crystal & symmetry & functional & result & lab value \\
\hline
C18H10F2N2O4 & P-1 & r²SCAN+rVV10 & electron band mass 8.60 mₑ & - \\
monoclinic BiLa6P2Se3 & C2/m & r²SCAN+rVV10 & mean atomic volume 29.3 A^3/atom & - \\
cubic Cr4AlS8 & F-43m & r2SCAN & total magnetic moment per atom 0.85 μB/atom & - \\
Sc2Cu3Au & P4mm & r2SCAN & (ρλ)_max (worst transport axis) 22.4 ×10⁻¹⁶ Ω m² & - \\
Mg4Pd15Sn & P4/mmm & r2SCAN & calculated E_gap 0.00 eV & - \\
orthorhombic Bi5Pd3Ca2 & Cmc21 & r²SCAN+rVV10 & 4d orbital population per Pd atom (occupied states) 9.4; E_F-referenced center of mass of the occupied Pd 4d partial DOS -3.28 eV; 6s orbital population per Bi atom (occupied states) 1.9; E_F-referenced center of mass of the occupied Bi 6s partial DOS -11.18 eV; 6p orbital population per Bi atom (occupied states) 3.5; E_F-referenced center of mass of the occupied Bi 6p partial DOS -3.21 eV & - \\
triclinic C17H15N3O4S & P-1 & r²SCAN+rVV10 & splitting of the top two valence bands 0.17 eV & - \\
Ag2AlF5 & Cmcm & r²SCAN+SOC & valence-band spin splitting Δ_v 0.00 meV; spin-splitting coefficient α_VB 0.00 eV Å; spin-orbit-induced spin splitting in the conduction band 0.00 meV; conduction-band spin-splitting constant α 0.00 eV Å & - \\
BaSn(OH)6 & P21/c & r2SCAN & mean atomic volume 10.3 A^3/atom & volume 10.34 Å³/atom (293 K, diffraction) \\
tetragonal AgSb2As & P4mm & r2SCAN & imaginary part of the dielectric constant due to interband transitions at 0.5 eV 210; imaginary part of the dielectric constant due to interband transitions at 0.75 eV 125; imaginary part of the dielectric constant due to interband transitions at 1 eV 56; imaginary part of the dielectric constant due to interband transitions at 1.25 eV 33; imaginary part of the dielectric constant due to interband transitions at 1.5 eV 23; imaginary part of the dielectric constant due to interband transitions at 2 eV 20 & - \\
monoclinic AuSiTe & C2/m & r²SCAN+rVV10 & ε_1 at 633 nm 6.4; ε_2 at 633 nm 11 & - \\
TlAgMgF6 & P42nm & r2SCAN & abs(C_Q) for Mg 1.78 MHz; highest Mg NQR frequency 0.521 MHz & - \\